Simulation summary

When a sheet of hafnium vanadium sulfide (HfVS4) (cell parameters taken from HfVSe4) is calculated with LDA, the work function φ is 6.13 eV.
When ordered W0.75Mo0.25S2 [No. 44] (uniaxially strained by -2% along [100]) is calculated with PBE+D3(BJ), the hole eff. mass (directional harmonic avg.) is 0.691 mₑ, the energy relative to the unstrained structure is 5.571 meV per atom and the σ_uniaxial (tensile > 0) is -5.122 GPa.
We ran PET-OMAD-S (machine-learned potential) on ordered Sn0.7Si0.3 [No. 44] (biaxially strained by -1% in the (001) plane) and found that its mean atomic volume is 23.7 A^3/atom.
When a sheet of AuHO2 (uniaxial strain of +0.75% parallel to the shortest primitive vector) is calculated with PBEsol (remark: doubtful), the electron affinity χ is 5.17 eV.
We ran PBEsol on strontium hafnium niobium oxide (Sr3Hf2NbO9) [No. 123] (remark: doubtful) and found that its near-Fermi-level density of states (DOS, window half-width ≈ 0.4 eV) is 0.148 states/eV per atom.
We ran MACE-MPA-0 (machine-learned potential) on calcium zinc oxide (CaZnO2) [No. 160] and found that its elastic tensor component C44 is 12.30 GPa, its Hill-averaged Poisson ratio is 0.390, its longitudinal wave velocity of the polycrystalline aggregate is 5.569 km s⁻¹, its shear sound speed (polycrystalline) is 2.368 km s⁻¹ and its θD from elastic constants is 321.7 K.
We ran PBEsol on Zn2SnGeO6 [No. 146] (biaxially strained by +1.6% in the (0001) plane) and found that its CBM effective mass is 0.18 mₑ.
When ordered GaSb0.25As0.75 [No. 215] is calculated with PBEsol (remark: doubtful: the k-mesh, or the interpolation on it, may be too coarse), the Hill-averaged shear modulus GH is 24.01 GPa, the E_Hill is 63.68 GPa, the elastic tensor component C11 is 90.08 GPa, the elastic tensor component C12 is 46.61 GPa, the elastic tensor component C44 is 25.65 GPa and the Hill-averaged Poisson ratio is 0.326.
When GaTaC2 [P63mc] is calculated with GW (G0W0 from PBE), the theoretical band gap Eg is 0.93 eV.
When vanadium niobium oxide (VNbO5) [No. 6] (biaxially strained by +1.6% in the (001) plane) is calculated with PBEsol, the theoretical lowest direct band-gap energy E_dir is 1.404 eV.
When γ′-TiCo3 is calculated with WC (remark: doubtful), the lowest Γ-point phonon frequency excluding acoustic modes (imaginary reported as negative) is 198.7 cm-1.
We ran PBEsol on barium zirconium titanium oxide (Ba3ZrTi2O9) [No. 25] (uniaxially strained by -0.8% along [010]) and found that its theoretical band gap Eg is 2.17 eV.
We ran HSE06@PBE on SrHfSi3O9 [No. 188] (cell parameters taken from BaHfSi3O9) and found that its theoretical band gap Eg is 6.29 eV.
When PbTaCSn [P3m1] is calculated with PBEsol, the near-Fermi-level density of states (DOS, window half-width ≈ 0.2 eV) is 0.630 states/eV per atom.
We ran LDA on cobalt zirconium hydride (CoZrH3) [No. 63] (ferromagnetic) (remark: doubtful) and found that its highest spin magnetic moment among all atomic sites is 0.000 μB.
When TaSi5C6 [No. 156] (biaxially strained by -2.4% in the (11-20) plane) is calculated with r²SCAN (remark: doubtful), the energy relative to the unstrained structure is 21.92 meV per atom.
We ran PBE on a sheet of NbAsBr (remark: doubtful) and found that its work function φ is 3.99 eV.
We ran PBEsol on AlN [F-43m] (on the lattice of GaN) and found that its mean NN distance is 1.948 Å and its mean bond length between the Al site and its 4 nearest neighbours is 1.948 Å.
We ran HSE06 on tetragonal rutile SnO2 and found that its theoretical lowest direct band-gap energy E_dir is 2.359 eV. In the lab, it shows a band gap of 3.8 eV (rutile, powder, UV-vis-NIR diffuse reflectance).
We ran HSE06 on delafossite AgAlO2 [No. 166] and found that its theoretical lowest direct band-gap energy E_dir is 4.409 eV.
When CaMgCd2Cl8 [P2/m] (+3.38% shear strain between [010] and [100]) is calculated with PBEsol+D3(BJ), the CBM effective mass is 0.45 mₑ.
We ran PBE+D3(BJ) on cadmium tin oxide (CdSnO3) [No. 155] (biaxially strained by -3% in the (0001) plane) and found that its energy relative to the unstrained structure is 21.55 meV per atom and its mean in-plane normal stress in the tension-positive convention is -8.685 GPa.
When CdZnO2 [Pmc21] (+1% uniaxial strain along [001]) is calculated with RPBE, the mean atomic volume is 15.0 A^3/atom.
When ordered In0.5Al0.5N [No. 156] (P3m1 configuration, 38% heteroatomic pairs) is calculated with PBE, the density ρ is 5.316 g/cm^3, the mean NN distance is 1.977 Å, the lattice parameter a is 3.340 Å and the c-axis lattice parameter is 21.96 Å.
We ran r²SCAN on rock-salt YTe [Fm-3m] and found that its near-Fermi-level density of states (DOS, window half-width ≈ 0.2 eV) is 0.557 states/eV per atom and its Fermi-surface average of vF is 8.235 10⁵ m/s.
We ran SevenNet-l3i5+D3(BJ) (machine-learned potential) on 39R-SiC [No. 160] and found that its formation energy is -0.32 eV atom⁻¹. Measurements on SiC (F-43m) find a formation enthalpy of -73.1 kJ/mol (give or take 0.033, at 298 K).
We ran EAM (force field) on L10 NiFe [P4/mmm] (+1% biaxial strain in the (001) plane) (remark: without LO-TO splitting) and found that its highest phonon wavenumber at q = 0 (without LO–TO splitting) is 298 cm-1.
We ran PBE on Zr2HfSiO8 [No. 119] and found that its hole eff. mass (directional harmonic avg.) is 7.135 mₑ.
When indium gallium phosphide (InGa2P3) [No. 119] (cell parameters taken from InGa2As3) is calculated with PET-OMat-S (machine-learned potential), the Hill-averaged shear modulus GH is 35.61 GPa, the E_Hill is 79.94 GPa, the elastic tensor component C11 is 86.35 GPa, the elastic tensor component C12 is 2.46 GPa, the elastic tensor component C13 is 17.05 GPa and the elastic tensor component C33 is 71.89 GPa.
When ordered Hf0.5Zr0.5W2 [No. 216] (biaxially strained by +4.5% in the (001) plane) is calculated with MACE-MPA-0 (machine-learned potential), the energy relative to the unstrained structure is 69.23 meV per atom and the mean in-plane normal stress in the tension-positive convention is 12.52 GPa.
We ran r²SCAN+rVV10 on NbW2C3 [P-62m] (at 10 GPa) and found that its theoretical band gap Eg is 0.00 eV.
When Pb3ZrTi2O9 [Pmm2] is calculated with LDA (remark: doubtful), the CBM effective mass is 1.01 mₑ.